r²SCAN+rVV10 gives triclinic Na2SbAsSe4 (P-1, No. 2) a cell volume per atom of 26.4 Å³/atom.
r²SCAN predicts that hexagonal WTaAs2 (P-6m2, No. 187) has a cell volume per atom of 16.7 Å³/atom.
r²SCAN gives B19 WIr (Pmma) a cell volume per atom of 14.9 Å³/atom. Experiment gives WIr (Pmma) a volume of 14.78 Å³/atom (diffraction).
r²SCAN gives cubic Be16BC7 (Fm-3m, No. 225) a cell volume per atom of 6.9 Å³/atom.
r²SCANh predicts that rock salt germanium telluride has a cell volume per atom of 26.5 Å³/atom. When it is measured, the volume is 27.27 Å³/atom (diffraction).
r²SCAN predicts that Zr3B4N (R-3m) has a cell volume per atom of 10.7 Å³/atom.
r²SCAN+rVV10 gives SnPo (Fm-3m) a cell volume per atom of 33.9 Å³/atom.
r²SCAN gives MoRuIrB6 (Ama2) a cell volume per atom of 9.1 Å³/atom.
r²SCAN predicts that Co3Pt (Pm-3m) has a cell volume per atom of 12.2 Å³/atom.
r²SCAN predicts that cubic Tl3Hg2 (I-43d, No. 220) has a cell volume per atom of 31.4 Å³/atom.
r²SCAN+rVV10 gives BaSe2 (C2/c) a cell volume per atom of 33.1 Å³/atom.
r²SCAN+U predicts that tetragonal V2CeSrO8 (I-4, No. 82) (NSP calculation) has a cell volume per atom of 12.8 Å³/atom.
r²SCAN+rVV10 gives monoclinic HfTe2O6 (P21/c, No. 14) a cell volume per atom of 17.9 Å³/atom.
r²SCAN gives orthorhombic Bi6Ca4O13 (Amm2, No. 38) a cell volume per atom of 16.3 Å³/atom.
r²SCAN predicts that SnGeTe2 (P21/m) has a cell volume per atom of 30.3 Å³/atom.
r²SCAN gives cubic AlRu2Fe2Si3 (Pn-3m, No. 224) a cell volume per atom of 11.5 Å³/atom.
r²SCAN+rVV10 predicts that tetragonal PbIn2CdP4 (I-4, No. 82) has a cell volume per atom of 26.1 Å³/atom.
r²SCAN+U predicts that monoclinic VPbTl2O4 (P21/m, No. 11) has a cell volume per atom of 22.0 Å³/atom.
r²SCAN predicts that rhombohedral SnLaPb2NaSe5 (R3m, No. 160) has a cell volume per atom of 29.3 Å³/atom.
r²SCAN gives rock-salt HgS (Fm-3m) a cell volume per atom of 21.0 Å³/atom. In experiments on HgS (F-43m), the volume is 25.05 Å³/atom (diffraction).
r²SCAN+rVV10 predicts that monoclinic Zr3AsS5 (C2/m, No. 12) has a cell volume per atom of 23.0 Å³/atom.
r²SCAN+rVV10 gives rhombohedral TaBi6O12 (R-3, No. 148) a cell volume per atom of 15.1 Å³/atom.
r²SCAN gives tetragonal Mg30BiO32 (P4/mmm, No. 123) a cell volume per atom of 9.7 Å³/atom.
r²SCAN gives hexagonal GaNiMg2 (P63/mmc, No. 194) a cell volume per atom of 16.4 Å³/atom.
r²SCAN predicts that NaPd2Te3 (R3m) has a cell volume per atom of 24.7 Å³/atom.
vdW-DF-cx predicts that tetragonal Re2Si3 (I4/mmm, No. 139) has a cell volume per atom of 13.1 Å³/atom.
r²SCAN+rVV10 gives monoclinic Ga7AsN8 (Cm, No. 8) a cell volume per atom of 11.8 Å³/atom.
r²SCAN gives tetragonal Hg2SiSe4 (P-42m, No. 111) a cell volume per atom of 27.6 Å³/atom.
r²SCAN predicts that monoclinic Sc2LaBaTlSe2S4 (Cc, No. 9) has a cell volume per atom of 25.8 Å³/atom.
r²SCAN predicts that triclinic NiCoFeSi2P4 (P-1, No. 2) has a cell volume per atom of 13.0 Å³/atom.
r²SCAN gives cubic MoMgCa2H6 (Fm-3m, No. 225) a cell volume per atom of 10.5 Å³/atom.
r²SCAN gives monoclinic Tm11S14 (Cm, No. 8) a cell volume per atom of 22.4 Å³/atom.